| Formula | Symmetry | Functional | Bulk modulus [GPa] | expt. |
|---|---|---|---|---|
| rock-salt ZrN | - | PET-OMat-S (machine-learned potential) | 239 | bulk modulus 216 GPa (single crystal, from measured single-crystal elastic constants) |
| ordered Sb$_{2}$Se$_{1.5}$TeS$_{0.5}$ | Pm | PET-OMat-S+D3(BJ) (machine-learned potential) | 35 | - |
| Pb$_{2}$AlCo$_{2}$ | P-3m1 | EAM (force field) | 48 | - |
| ordered Al$_{0.5}$Ga$_{0.5}$P$_{0.25}$As$_{0.5}$Sb$_{0.25}$ | P2 | DFT (PBE) | 62 | - |
| H$_{2}$ZnO$_{2}$ | P-3m1 | MACE-MPA-0+D3(BJ) (machine-learned potential) | 76 | - |
| Ag$_{3}$Na$_{2}$Cl$_{5}$ | C2/m | PET-OMAD-S (machine-learned potential) | 40 | - |
| Co$_{6}$ZrSi$_{5}$Ge | P6mm | PET-OMat-S (machine-learned potential) | 194 | - |
| Al$_{3}$IrCo$_{2}$ | P-3m1 | MACE-MPA-0 (machine-learned potential) | 205 | - |
| CuCo | P4/mmm | DFT (PBE) | 166 | - |
| zinc-blende Si$_{0.5}$Ge$_{0.5}$ | F-43m | DFT (PBE) | 74 | - |
| AgLi$_{2}$ | R3m | MACE-MPA-0 (machine-learned potential) | 30 | - |
| ordered Ga$_{0.8}$Al$_{0.2}$P$_{0.4}$As$_{0.6}$ | Cm | PET-OMAD-S (machine-learned potential) | 71 | - |
| ordered CsCl$_{0.2}$Br$_{0.8}$ | I4/m | PET-OMAD-S (machine-learned potential) | 13 | - |
| TaTiO$_{4}$ | Pmn2$_{1}$ | SevenNet-l3i5 (machine-learned potential) | 163 | - |
| FeThB$_{4}$ | Cmmm | PET-OMat-S (machine-learned potential) | 218 | - |
| AlGaTeSe | P3m1 | r2SCAN+D4 | 27 | - |
| Al$_{4}$CuPt | R-3m | PET-MAD-S 1.6 (machine-learned potential) | 107 | - |
| Na4O8SSe | #22 | DFT (PBEsol) | 41 | - |
| fergusonite NbYO$_{4}$ | C2/c | DFT (PBEsol) | 154 | - |
| Ac | Fm-3m | DFT (PBEsol) | 26 | - |
| Cd2AsP3 | C2 | DFT (LDA) | 55 | - |
| CuGaSSe | Cc | SevenNet-l3i5 (machine-learned potential) | 67 | - |
| AlGaIn4P6 | #1 | PET-OMAD-S (machine-learned potential) | 70 | - |
| SnSi5C6 | Pm | GFN1-xTB (tight binding) | 197 | - |